BLYP run on magnesium aluminium oxide (Cmcm), point defect C_O (next to 3 Al), with 6.25% carbon finished: net magnetic moment of the simulation cell (spin only) = 2 μB, largest on-site spin moment = 1.101 μB
WC run on NbSr2O4 (I4/mmm), point defect Zr_Nb, 1/5 substitution finished: DOS near EF (about ±0.4 eV) = 0.300 states/eV per atom
DFT-r2SCAN run on Pt4Fe(10-11) (R-3m), slab thickness = 9.4 Å finished: surface energy per unit area = 2.03 J/m^2
r2SCAN+rVV10 run on BaFe2H6 (P6/mmm), (10-11) surface, 12.3 Å film finished: DOS near EF (about ±0.2 eV) = 0.133 states/eV per atom, spin polarization P close to the Fermi level = -33.92 %, largest on-site spin moment = 2.687 μB
optPBE-vdW run on WTi4(010) (P2_1/m), slab thickness = 9.1 Å (remark: doubtful: it includes the strain energy of another functional's geometry) finished: surface energy per unit area = 2.02 J/m^2
DFT-HSE06 run on In3GaN4 (P-4m2), Pb substituting for Ga, 1 in 8 (remark: doubtful: the moment doesn't fit the electron count, so bands are partly filled on this k-mesh) finished: theoretical largest energy gap near the Fermi level = 0.441 eV, theoretical HOMO-LUMO energy gap ΔEHL = 0.000 eV, net magnetic moment of the simulation cell (spin only) = 0.750 μB, largest on-site spin moment = 0.098 μB
DFT-HSE06 run on WBaN3 (C2/m), point defect O_N (next to 1 N), 1/18 substitution (remark: doubtful: it includes the strain energy of another functional's geometry) finished: substitution energy E_sub = -0.61 eV
DFT-PBEsol run on GaMnTiC (P6_3mc), neutral point defect Mn_i, 32-site supercell (remark: doubtful) finished: net magnetic moment of the simulation cell (spin only) = 7.814 μB
optB88-vdW run on Fe5Pt4Ni4 (P-1), Mo substituting for Fe (next to 4 Fe, 3 Ni and 5 Pt), 1 in 10 (remark: doubtful: it includes the strain energy of another functional's geometry) finished: substitution energy E_sub = 0.17 eV
SevenNet-0 (machine-learned potential) run on Pd3Au12In (P4/mmm), neutral Pd vacancy (site 2 of 2), 32-atom cell, from the pure elements finished: ΔEf = 0.51 eV
DFT-r2SCAN run on RaB2SnO6 (R-3), point defect S_O, 1/18 substitution (remark: doubtful: the cell isn't fully relaxed) finished: substitution energy E_sub = 3.52 eV
DFT (LDA) run on Sn3VSSe7 (Cm), freestanding sheet, 1 monolayer finished: magnetization M = 0.05 μ_B/atom
DFT-PBEsol run on Ru5GeSi4 (P4/mmm), (110) surface, 6.2 Å film finished: DOS near EF (about ±0.2 eV) = 0.584 states/eV per atom
M06-SX run on AlGa6As4Sb3 (P1), neutral point defect As_Sb (site 3 of 3), 28-site supercell finished: theoretical largest energy gap near the Fermi level = 1.082 eV, theoretical HOMO-LUMO energy gap ΔEHL = 1.082 eV
DFT-HSE06 run on Zn2Co3Ge2, thin (0001)-oriented layer, approximately 13 Å thick, indexed in the unit cell of the ordered structure finished: DOS near EF (about ±0.2 eV) = 0.346 states/eV per atom
mBEEF run on dimagnesium silicide (P4/nmm) (remark: doubtful: it includes the strain energy of another functional's geometry) finished: formation energy per atom = -0.06 eV/atom; vs experiment: Mg2Si (cubic, Fm-3m): formation enthalpy -63.59 kJ/mol
DFT-r2SCAN run on indium orthotantalate(100) (Cmmm), slab thickness = 16.9 Å finished: surface energy per unit area = 2.36 J/m^2
DFT-HSE06 run on Hf2NbC3 (P-3m1), Ti substituting for Hf, 1 in 8 finished: DOS near EF (about ±0.4 eV) = 0.196 states/eV per atom
AM05 run on Sc2AuAg3 (P4mm), Pb substituting for Ag (next to 5 Ag and 5 Sc), 1 in 12 finished: DOS near EF (about ±0.4 eV) = 0.348 states/eV per atom
DFT-r2SCAN run on Hf5Te4 (I4/m), Pt substituting for Hf (12-fold site), 10% Pt finished: unit-cell edge length c = 3.742 Å, mean distance between the dopant and its 12 nearest neighbours = 3.063 Å, relative change in volume per atom = -0.823 %
DFT-HSE06 run on Pd5PtY2 (Pbam), neutral point defect Pt_Y, 32-atom host supercell, chemical potentials taken from the elemental phases (remark: doubtful: it includes the strain energy of another functional's geometry) finished: ΔEf = 4.18 eV
DFT-HSE06 run on InRbCs2I4 (P2/m) finished: theoretical largest energy gap near the Fermi level = 3.700 eV, theoretical HOMO-LUMO energy gap ΔEHL = 3.700 eV
DFT-r2SCAN run on Sc5S6(010) (C2/m), slab thickness = 16.3 Å finished: surface energy per unit area = 1.55 J/m^2
HSE06+D3(BJ) run on Hg5CdS6 (P1), neutral point defect V_Hg (site 3 of 3), 24-atom host supercell, chemical potentials taken from the elemental phases (remark: doubtful: it includes the strain energy of another functional's geometry) finished: ΔEf = 3.37 eV
TASK run on ordered PbS0.5Se0.5(110) (I4_1/amd), slab thickness = 8.5 Å finished: theoretical electronic band gap = 2.21 eV; vs experiment: bulk PbS0.5Se0.5 (alloy, Fm-3m): band gap 0.33 eV (300 K)
DFT-r2SCAN run on USeTe(110) (Pnma), slab thickness = 3.7 Å finished: ionization potential (IP) = 5.44 eV
DFT-HSE06 run on Al27Ir8Ta (C2/m), middle pair (remark: doubtful: it includes the strain energy of another functional's geometry) finished: defect–defect interaction energy (negative if attractive) = 0.725 eV
r2SCAN+rVV10 run on Ga3ZnZr2 (R-3m), neutral point defect V_Zr, 24-atom host supercell, chemical potentials taken from the elemental phases finished: ΔEf = 2.39 eV
r2SCAN+D3(BJ) run on Ta2Mo2S7Te (P3m1), neutral Ta-on-Mo antisite (site 2 of 2), 36-atom cell, from the pure elements finished: ΔEf = -0.71 eV
DFT-HSE06 run on K3InBr4 (I4/mmm) finished: mean atomic volume = 37.2 Å³ per atom
HISS run on Mo13Ta3 (Pm-3m) finished: theoretical electronic band gap = 0.00 eV
rigid-ion Morse (force field) run on K2NiF4-type calcium orthosilicate finished: mean atomic volume = 11.0 Å³ per atom; vs experiment: Ca2SiO4 (P21/c): volume 12.37 Å³/atom (diffraction)